Computed values

ClOTl (Pmmn, orthorhombic); HSE06+D3(BJ); volume: 20.3 A^3/atom
barium strontium lead telluride (BaSrPb₄Te₆) (C2/m, monoclinic); WC (remark: doubtful: it includes the strain energy of another functional's geometry); ΔE_mix vs. Immm SrPb₂Te₃ and Immm BaPb₂Te₃: -0.279 meV per atom
Rh₂In₃ intermetallic (P3̄m1, trigonal), -1.6% uniaxial strain along [0001]; r²SCAN; mean lateral strain ε_lat: 0.456 %
CuKNa₄O₂Se (P4/mmm, tetragonal), +3% uniaxial strain along [001]; r²SCAN; a-axis lattice constant: 4.595 Å; unit cell dimension c: 8.973 Å; theoretical density: 2.678 g/cm^3; nearest-neighbor distance averaged over all atoms: 2.294 Å; shortest Cu–neighbor distance in the first coordination shell: 1.795 Å; maximum first-shell bond length around copper: 1.795 Å
AsAu₂Ba₄P (P2/m, monoclinic); HISS; volume: 38.2 A^3/atom
SrAuGa₂Sn intermetallic (Imm2, orthorhombic); HSE; computed band gap: 0.00 eV
wakefieldite (O₄VY), -4.5% biaxial strain in the (001) plane; r²SCAN; volume: 12.5 A^3/atom [expt.: unstrained O4VY (I41/amd): volume = 13.28 Å³/atom (diffraction)]
MnPd₂Pb intermetallic (Fm3̄m, cubic); LDA (remark: without LO-TO splitting); top zone-centre optical mode: 166 cm⁻¹
Mg2Cd2ZnTe5 (Imm2); HLE17; computed band gap: 2.02 eV
barium lanthanum iridium germanide (BaLaIr₂Ge₂) (P4mm, tetragonal); LDA; computed band gap: 0.00 eV
S₂SnTe₂Ti (P3m1, trigonal); r²SCAN+D3(BJ)+SOC; volume: 25.8 A^3/atom
lithium zinc bromide (Li₂ZnBr₄) (I4̄, tetragonal); r²SCAN; heat of formation: -1.54 eV per atom
scandium iron telluride (Sc₅FeTe₆) (P3̄1m, trigonal); HSE; heat of formation: -1.18 eV per atom
beta-WB (Cmcm); HSE (remark: without LO-TO splitting); top zone-centre optical mode: 670 cm⁻¹
calcium manganese chromium selenide (CaMnCr₄Se₈) (F4̄3m, cubic), -0.5% uniaxial strain along [111]; LDA; computed band gap: 0.48 eV
Mn₃NbRu₃Ta₂Ti₃ (Cmm2, orthorhombic); PET-OMat-S (machine-learned potential); heat of formation: -0.45 eV per atom